First-principles data

Task: estimate the DFT (r2SCAN) result for NiRhPt [Cmcm].
Answer: volume 13.4 Å³/atom

Task: estimate the DFT (r2SCAN) result for Y₃In [I4/mmm].
Answer: volume 29.0 Å³/atom

Task: estimate the r2SCAN+rVV10 result for C₂₂H₃₀CuN₄O₁₄S₂ [P1̄].
Answer: volume 9.1 Å³/atom

Q: What does r2SCAN+rVV10 give for Hg₂GeSe₄ [I4̄]?
A: The volume is 26.4 Å³/atom.
Measurements on it find a volume of 25.93 Å³/atom (diffraction).

Task: estimate the DFT (r2SCAN) result for TlAg6O8(NO3) [Fmm2].
Answer: volume 13.0 Å³/atom

Task: estimate the DFT (r2SCAN) result for TiNi₂Cu₂ [Immm].
Answer: volume 11.9 Å³/atom

Q: What does DFT (r2SCAN) give for NbFe₂B₂ [I4/mmm]?
A: The volume is 10.1 Å³/atom.

Q: What does DFT (r2SCAN) give for Ba₄IrGa [C2/c]?
A: The volume is 39.7 Å³/atom.

Q: What does r2SCAN+rVV10 give for holmium(III) telluride (Ho₂Te₃) [Fddd]?
A: The volume is 33.8 Å³/atom.

Q: What does DFT (r2SCAN) give for Sm₂Ru₃Si₅ [P4/mnc]?
A: The volume is 16.5 Å³/atom.
When it is measured, the volume is 16.44 Å³/atom (diffraction).

Q: What does DFT (r2SCAN) give for Mg₄RhZn₃ [P4/mmm]?
A: The volume is 16.4 Å³/atom.

Task: estimate the DFT (r2SCAN) result for CrPd₆Ag [P4/mmm].
Answer: volume 15.1 Å³/atom

Q: What does r2SCAN+rVV10 give for Ca₄Cu₃Sb₈ [P4̄m2]?
A: The volume is 24.9 Å³/atom.

Task: estimate the DFT (r2SCAN) result for ScZr₂Ni [P4mm].
Answer: volume 19.8 Å³/atom

Q: What does r2SCAN+rVV10 give for NaTl2SbS4 [Pmn21]?
A: The volume is 30.0 Å³/atom.

Task: estimate the r2SCAN+U+rVV10 result for InCrSnF₆ [P3m1].
Answer: volume 15.5 Å³/atom

Q: What does DFT (r2SCAN) give for NiRh₄CuGa₂ [P4/mmm]?
A: The volume is 13.0 Å³/atom.

Task: estimate the r2SCAN+U+rVV10 result for Ag₂CdMnBr₆ [R3].
Answer: volume 26.5 Å³/atom

Task: estimate the DFT (r2SCAN) result for ZrNb₃Sn₂C₂ [P3m1].
Answer: volume 16.4 Å³/atom

Task: estimate the DFT (r2SCAN) result for V₂Pd₄Cu₃ [C2/m].
Answer: volume 13.6 Å³/atom

Q: What does DFT (r2SCAN) give for LaMgSn [P6₃/mmc]?
A: The volume is 27.9 Å³/atom.

Task: estimate the DFT (r2SCAN) result for La2CoPtN [P4/mmm].
Answer: volume 19.8 Å³/atom

Task: estimate the r2SCAN+rVV10 result for Ba₅LaTe₆ [C2/m].
Answer: volume 41.0 Å³/atom

Task: estimate the DFT (r2SCAN) result for Ca₂IrAuC [P4/mmm].
Answer: volume 20.0 Å³/atom

Q: What does DFT (r2SCAN) give for Mg₂InSn₂ [P4/mbm]?
A: The volume is 24.9 Å³/atom.

Task: estimate the DFT (r2SCAN) result for Ag₂CuAuF₆ [P1̄].
Answer: volume 13.6 Å³/atom

Q: What does DFT (r2SCAN) give for NASICON-type lithium titanium phosphate?
A: The volume is 12.2 Å³/atom.
As measured, LiTi2(PO4)3 (R-3c) has a volume of 12.11 Å³/atom (diffraction).

Task: estimate the r2SCAN+rVV10 result for Rb₃ThPu₂Se₆ [C2/m].
Answer: volume 32.3 Å³/atom

Q: What does r2SCAN+U+rVV10 give for Rb2VCl4F [P4/mmm]?
A: The volume is 27.3 Å³/atom.

Q: What does DFT (r2SCAN) give for MnAmSe₃ [Cmcm]?
A: The volume is 22.4 Å³/atom.

Task: estimate the DFT (r2SCAN) result for Y₈CuAg₂ [Cm].
Answer: volume 28.4 Å³/atom

Q: What does DFT (r2SCAN) give for Ca₂NpTaN₅ [Cmc2₁]?
A: The volume is 14.5 Å³/atom.